According to DFT (PBEsol), trigonal Na₂PF in P3 (+1.5% uniaxial strain along [0001]) has a cell volume per atom of 18.7 Å3/atom.
At the PET-MAD-S 1.6 (machine-learned potential) level, orthorhombic WHfN₂ in Pmm2 shows a cell volume per atom of 10.8 Å3/atom.
According to DFT (PBE), trigonal Na₃AsP₂H₁₈ in P-3m1 (-1.5% biaxial strain in the (10-10) plane) has a cell volume per atom of 9.1 Å3/atom.
According to SevenNet-0 (machine-learned potential), Sr2TiPbO6 in P4/mmm has a cell volume per atom of 14.0 Å3/atom.
According to rev-vdW-DF2, MoO3 in Cmcm has a cell volume per atom of 12.7 Å3/atom. As measured, MoO3 (Pnma) has a volume of 12.69 Å³/atom (diffraction).
At the DFT (r2SCAN) level, cubic Li₃Ge in Fm-3m shows a cell volume per atom of 15.1 Å3/atom.
At the PET-OMat-S (machine-learned potential) level, orthorhombic WTaN₂ in Pmm2 (-3% biaxial strain in the (100) plane) shows a cell volume per atom of 10.3 Å3/atom.
At the DFT (LDA) level, Al3P2As in Imm2 shows a cell volume per atom of 20.8 Å3/atom.
At the PET-OMAD-S (machine-learned potential) level, tetragonal ZrHf₃O₈ in I-42m shows a cell volume per atom of 10.9 Å3/atom.
At the DFT (PBE) level, hexagonal Sn₃Mn₉Tm₃Si₂ in P-62m shows a cell volume per atom of 16.6 Å3/atom.
According to PET-OMat-S (machine-learned potential), monoclinic Ti₃ZrN₄ in C2/m has a cell volume per atom of 10.3 Å3/atom.
According to DFT (LDA), Ni4B3 in C2/c has a cell volume per atom of 8.1 Å3/atom. Measurements on Ni4B3 (C2/c) find a volume of 8.52 Å³/atom (diffraction).
According to PET-MAD-S 1.6 (machine-learned potential), face-centered cubic metallic lead has a cell volume per atom of 31.3 Å3/atom. In the lab, it shows a volume of 30.33 Å³/atom (diffraction).
According to DFT (PBE), willemite-II trisilicon tetranitride (+3% biaxial strain in the (001) plane) has a cell volume per atom of 10.0 Å3/atom. As measured, unstrained Si3N4 (P63/m) has a volume of 10.42 Å³/atom (diffraction).
At the SevenNet-0 (machine-learned potential) level, CsGeI2Br in Pmmm shows a cell volume per atom of 40.6 Å3/atom.
According to MS2, orthorhombic AlGaNSb in Pmm2 has a cell volume per atom of 18.2 Å3/atom.